ZnCd7S7Te (space group R3m, #160), neutral interstitial S, 48-site supercell by HSE06 hybrid DFT (remark: doubtful: the cell, or its vacuum, may be too small for this result) => calculated largest Eg near the Fermi energy 1.197 eV, calculated E_LUMO − E_HOMO 1.197 eV
lanthanum niobium oxide La3NbO7 (space group Cmcm, #63) by r2SCAN+D3(BJ) => calculated largest Eg near the Fermi energy 3.345 eV, calculated E_LUMO − E_HOMO 3.345 eV [observed: La3NbO7 (phase not stated): band gap 3.9 eV (powder)]
strontium platinum hydride Sr2PtH4 (space group I4/mmm, #139), neutral Pt vacancy defect, 35-site supercell by HSE06 hybrid DFT => calculated largest Eg near the Fermi energy 2.153 eV, calculated E_LUMO − E_HOMO 2.153 eV
YGaAl6N8 (space group P-42m), neutral Al vacancy (site 1 of 3), 32-atom cell by B1WC (remark: doubtful: the cell, or its vacuum, may be too small for this result) => calculated largest Eg near the Fermi energy 1.475 eV, calculated E_LUMO − E_HOMO 1.475 eV, net spin magnetic moment per cell 1 μ_B, largest on-site spin moment 0.336 μ_B
Cs2CaSe2 (space group C2/c), neutral Cs vacancy, 30-atom cell by HSE12s => calculated largest Eg near the Fermi energy 3.180 eV, calculated E_LUMO − E_HOMO 0.000 eV
tungsten molybdenum selenide WMo3Se8 (space group P-6m2, #187) by HSE06+D3(BJ) => calculated largest Eg near the Fermi energy 1.105 eV, calculated E_LUMO − E_HOMO 1.105 eV
MgCd5S2Te4 (space group Cm) by HSE06 hybrid DFT => calculated largest Eg near the Fermi energy 1.255 eV, calculated E_LUMO − E_HOMO 1.255 eV
PtS (platinum(II) sulfide) (space group P4_2/mmc, #131), substitutional Zr impurity at the Pt site, 1 out of 16 by r2SCAN+SOC => calculated largest Eg near the Fermi energy 0.476 eV, calculated E_LUMO − E_HOMO 0.000 eV [observed: undoped PtS (P42/mmc): band gap 1.4 eV (powder, diffuse reflectance)]